Compound, Symmetry, System, measured, Functional, Remark, Result
NaCa6Ni3O12, #5, -, -, r²SCAN+U, -, shear modulus 74 GPa; Young's modulus 187 GPa
CaLa3Mg5, #129, -, -, r2SCAN meta-GGA, the magnetic order is undecided, net magnetic moment 0.0 μB per atom
LaY2H6, I4/mmm, -, -, r2SCAN meta-GGA, -, volume 13 Å³ per atom
Hf2IrCu, #225, (111) slab, -, r2SCAN meta-GGA, -, work function 3.5 eV
Ca2Cu5CoO8, P-4m2, -, -, r²SCAN+U, -, net moment per magnetic atom with spins free to turn 0.00 μB
VFe, #140, "double counting: fixed, bands: pbesol, kelvin: 600", -, "PBEsol+DMFT at 600 K with a fixed double counting, paramagnetic", -, "paramagnet's gap by DMFT 0.0 eV; mass enhancement by DMFT 1.63; electronic heat capacity coefficient γ by DMFT, per formula unit 13.0 mJ/(mol K²); paramagnet's largest lasting local moment along one axis by DMFT 1.10 μB; largest instantaneous local moment along one axis by DMFT 2.06 μB"
CBi, #3, -, -, r²SCAN+rVV10, -, volume 22 Å³ per atom
PbCrO4, I41/amd, "(301) surface, no spin", -, r²SCAN+rVV10, -, surface energy 0.4 J/m²
Lu2VO5, #63, -, -, r²SCAN+U, -, formation energy -3.3 eV per atom
Ti2Ni3Bi3, #11, -, -, r²SCAN+rVV10, -, calculated band gap 0.0 eV
K8Ag2MoS8, #9, -, -, HSE06 hybrid DFT, -, calculated band gap 1.6 eV
Ba2YBiO6, R-3, -, -, r²SCAN+rVV10, -, formation energy -2.8 eV per atom
SrHgNb2O7, Imma, -, -, G₀W₀@r²SCAN, -, "calculated excess of the least direct gap over the band gap by G0W0, before the exciton 0.39 eV"
Sc2Zr, #194, -, -, r2SCAN meta-GGA, -, density 4.11 g/cm³; cohesive energy 4.57 eV/atom; states at Fermi level 1.028 per eV per atom
CaRhAl, #62, -, -, r2SCAN meta-GGA, -, volume 19 Å³ per atom
Cu2GeO4, #129, -, "Cu2GeO4 (I41/amd): ordered moment 0.89 μB (for Cu, 2 K, neutron powder diffraction)", r²SCAN+U, -, largest atomic moment 0.67 μB; magnetisation 0.00 T; lead of parallel spins over the best other order -44.4 meV per magnetic atom
HfSb, #198, (201) slab, -, r2SCAN meta-GGA, -, surface energy 1.2 J/m²
Cs3PdPb4, #59, (120) slab, -, r2SCAN meta-GGA, -, surface energy 0.2 J/m²
Cr2V3N3, #139, -, -, r2SCAN meta-GGA, -, density 6.32 g/cm³; energy above competing phases 79 meV/atom; cohesive energy 5.36 eV/atom; states at Fermi level 0.43 per eV per atom
Ta12W12Os5Au3, #204, -, -, r2SCAN meta-GGA, -, density 18.65 g/cm³; energy above competing phases 191 meV/atom; cohesive energy 7.62 eV/atom; states at Fermi level 0.77 per eV per atom
Sm4EuNi3C, C2/m, -, -, r2SCAN meta-GGA, -, volume 23 Å³ per atom
LiCu2NbS4, #82, -, -, the RPA on formation and cohesion (on r²SCAN's orbitals), -, formation energy by the RPA -0.83 eV per atom; cohesive energy by the RPA 4.06 eV per atom
LaCo2B2, I4/mmm, -, -, r2SCAN meta-GGA, -, shear modulus 88 GPa; Young's modulus 219 GPa
gamma′-Fe4N, -, -, "Young's modulus 159 GPa (powder, nanoindentation)", r2SCAN meta-GGA, -, shear modulus 21 GPa; Young's modulus 60 GPa
LaFe3O6, #33, -, -, r²SCAN+U+rVV10, -, density 5.49 g/cm³
ScFeC, #131, -, -, r2SCAN meta-GGA, -, formation energy -0.3 eV per atom
Li8Au, I4/mmm, (101) surface, -, r2SCAN meta-GGA, -, surface energy 0.5 J/m²
NaCa3RuO6, #167, -, -, HSE06 hybrid DFT, -, calculated band gap 2.8 eV
ScNi4P2, #166, "(0001) slab, no spin", -, r2SCAN meta-GGA, -, surface energy 1.5 J/m²
Pu5AgHg2, #65, -, -, r2SCAN meta-GGA, -, largest atomic moment 5.71 μB; magnetisation 1.72 T; size of the spin polarisation at Fermi level 47 %; lead of parallel spins over the best other order 33 meV per magnetic atom
CdGaBiSe, #186, -, -, r²SCAN+rVV10, -, density 6.52 g/cm³; energy above competing phases 23 meV/atom; cohesive energy 2.74 eV/atom; states at Fermi level 0.01 per eV per atom
FeGaO3, #194, -, FeGaO3 (Pna21): density 5330 kg/m³, r²SCAN+U, -, density 5.48 g/cm³